Compound  Symmetry  System  Theory  Remark  Cell volume per atom [Å^3/atom]  experiment
YNi2B2C  I4/mmm  -  GGA-PBEsol  -  10.6  -
HfNb3Co8Ru4  Pm-3m  -  r²SCAN  doubtful  13.8  -
In7PN4Sb2  R3m  -  GGA-PBEsol  -  20.8  -
Ge5SSe3Te  I4mm  -  r²SCAN  -  23.4  -
Zr3PO  R-3  R-3 site ordering, fraction of unlike pairs = 62%  SevenNet-l3i5 (machine-learned potential)  -  17.9  -
alpha-SnO  P4/nmm  uniaxially strained by +1.2% along [110]  LDA  -  16.8  unstrained SnO (P4/nmm): volume = 17.48 Å³/atom (diffraction)
MgTi4N5  Immm  -  GGA-PBEsol  -  9.4  -
ScRhGe  P-62m  uniaxially strained by -0.8% along [11-20]  SevenNet-l3i5 (machine-learned potential)  -  16.7  -
NbSnPtTe6  R3  -1% (0001) biaxial strain  rVV10  -  30.3  -
Ag2SiTe3  Imm2  uniaxially strained by -1.5% along [100]  PET-MAD-S 1.6 (machine-learned potential)  -  30.4  -
Ag12In3Sn  P4/mmm  -  GGA-PBEsol  -  17.9  -
Mg3Zr2TaZn3Sn3  P-1  P-1 site ordering, fraction of unlike pairs = 56%  r²SCAN  -  19.0  -
Nb4Mo3Ni2  P-3m1  -  r²SCAN  -  15.7  -
Ti6AlGa2N3  C2/m  C2/m order with 33% unlike pairs  GGA-PBEsol  -  12.8  -
CHP5O3  Cc  -  rVV10  -  14.8  -
InGaPSb  R3m  -  OFR2  -  26.9  -
Ag8In3Bi  R3m  -  SG4  -  19.7  -
Al3NAs2  P-3m1  -  rVV10  -  15.5  -
AlAsO4  C2221  -2% (001) biaxial strain  r²SCAN  -  14.6  unstrained AlAsO4 (P3121): volume = 13.68 Å³/atom (diffraction)
Co4PtAl5  P4/mmm  -  r²SCAN  -  11.9  -
Al4N3P  R3m  -  r2SCAN+rVV10  -  12.3  -
TeI4  I41/amd  -1.2% biaxial strain in the (001) plane  HSE06+D3  -  44.1  -
PdSi2  Fm-3m  -  GGA-PBEsol  -  15.9  -
Pb5S2Se2Te  C2/m  -  GGA-PBEsol  -  28.2  -